Ag$_2$AuVS$_4$ (space group I-42m, #121), (100) slab, 13.8 Å film; HSE06 hybrid DFT; calculated smallest direct gap: 0.684 eV
SrZn$_2$F$_6$ (space group C2/m, #12), (010) slab, 6.0 Å film; N12; calculated smallest direct gap: 5.107 eV
KBaBi, (11-20)-oriented slab, about 12 Å thick; N12-SX; calculated smallest direct gap: 0.153 eV
HgAsP, (11-20)-oriented slab, about 9 Å thick (on the ordered crystal's own axes), with N for the outermost P; HSE06 hybrid DFT; calculated smallest direct gap: 0.764 eV
Al2Se3 (space group Imm2), (110) surface, 14.5 Å film; GW (G₀W₀@r²SCAN); calculated smallest direct gap: 3.903 eV; vs experimental value: bulk Al2Se3 (wurtzite, P63mc): band gap = 3.1 eV (298 K)
monoclinic Cu$_2$SiS$_3$ (space group Cc, #9); HSEsol; calculated smallest direct gap: 2.409 eV; vs experimental value: band gap = 2.56 eV (powder)
NaLi2AsO4 (space group Pmn21); r2SCAN meta-GGA; calculated smallest direct gap: 5.068 eV
Y$_4$SnC$_2$Bi (space group P-6m2, #187), (11-20) slab, 3.6 Å film; HSE06 hybrid DFT (remark: doubtful); calculated smallest direct gap: 0.642 eV
ordered PbSe$_{0.8}$Te$_{0.2}$ (space group I4/mmm, #139); DFT-LDA; calculated smallest direct gap: 0.200 eV
GaPbIO6 (space group P312), (11-20) surface, 10.3 Å film; HSE06 hybrid DFT; calculated smallest direct gap: 3.671 eV
ordered Mg$_{0.5}$Zn$_{0.5}$S (space group I-42d, #122); r2SCAN meta-GGA; calculated smallest direct gap: 3.393 eV
Mg$_2$CdS$_2$Se (space group Cmc2$_1$, #36), (010) slab, 3.6 Å film; HISS; calculated smallest direct gap: 4.395 eV
Pb2SnSSe2 (space group Imm2), (010) surface, 12.0 Å film; HSE06 hybrid DFT; calculated smallest direct gap: 1.535 eV
MoSTe (space group Imm2, #44), two-dimensional (2D) nanosheet, 2 layers; HSE06 hybrid DFT; calculated smallest direct gap: 1.596 eV
tetragonal BaO$_2$, (100) slab, 9.4 Å film; HSE06 hybrid DFT; calculated smallest direct gap: 2.801 eV
Mg2GeSe4 (space group I-42m), (101) surface, 10.5 Å film; HSE06 hybrid DFT; calculated smallest direct gap: 3.025 eV; vs experimental value: bulk Mg2GeSe4 (orthorhombic, Pnma): band gap = 2.02 eV (single crystal)
Ga2SSeTe (space group Cc), (010) surface, 10.3 Å film; r2SCAN meta-GGA; calculated smallest direct gap: 1.286 eV
In2Ga2N3As (space group P3m1), (11-20) surface, 5.3 Å film; HSE06 hybrid DFT; calculated smallest direct gap: 1.348 eV
Na$_3$GaI$_4$ (space group I4/mmm, #139), (100) slab, 9.6 Å film; HSE06 hybrid DFT; calculated smallest direct gap: 3.149 eV
fergusonite LuNbO$_4$ (space group C2/c, #15), (010) slab, 5.4 Å film; HISS+SOC; calculated smallest direct gap: 6.468 eV
Pb$_2$CdSSe$_2$ (space group I4mm, #107), (100) slab, 8.4 Å film; HSE06 hybrid DFT; calculated smallest direct gap: 1.717 eV
GeO2 (space group Pnma), (100) surface, 7.2 Å film; TASK; calculated smallest direct gap: 3.986 eV; vs experimental value: bulk GeO2 (rutile, P42/mnm): band gap = 4.68 eV
LiTlSe$_2$ (space group I-42d, #122), (110) slab, 6.3 Å film; HSE06 hybrid DFT; calculated smallest direct gap: 2.137 eV
Hg$_2$Zn$_2$STe$_3$ (space group Cm, #8), (010) slab, 10.8 Å film; HSE06 hybrid DFT; calculated smallest direct gap: 1.660 eV
CaCuSb (space group P6$_3$/mmc, #194), (11-20) slab, 6.6 Å film; HSE06 hybrid DFT; calculated smallest direct gap: 1.160 eV
AlAsSiS (space group P3m1, #156), two-dimensional (2D) nanosheet, 2 layers; HSE06+D3; calculated smallest direct gap: 2.519 eV; hole mass (harmonic mean over directions): 0.177 m_e
RbLi2YCl6 (space group R-3), (11-20) surface, 13.0 Å film; HSE06 hybrid DFT; calculated smallest direct gap: 6.118 eV
GeSb$_2$SeTe$_3$ (space group Pm, #6), two-dimensional (2D) nanosheet, 1 layer; r²SCAN+rVV10; calculated smallest direct gap: 0.765 eV
HfO$_2$ (space group Pmn2$_1$, #31), (100) slab, 8.5 Å film; HSE06 hybrid DFT; calculated smallest direct gap: 4.458 eV; vs experimental value: bulk HfO2 (monoclinic, P21/c): smallest direct gap = 5.61 eV (powder, 300 K, diffuse reflectance)
ordered Rb$_{0.4}$Na$_{0.6}$Br (space group C2/m, #12), (010) slab, 8.9 Å film; BEEF-vdW; calculated smallest direct gap: 3.266 eV
Ba$_2$PI (space group R-3m, #166), (11-20) slab, 11.7 Å film; HSE06 hybrid DFT; calculated smallest direct gap: 1.698 eV
orthorhombic SiAs2 (space group Pbam), sheet, 1 layer; HISS; calculated smallest direct gap: 2.392 eV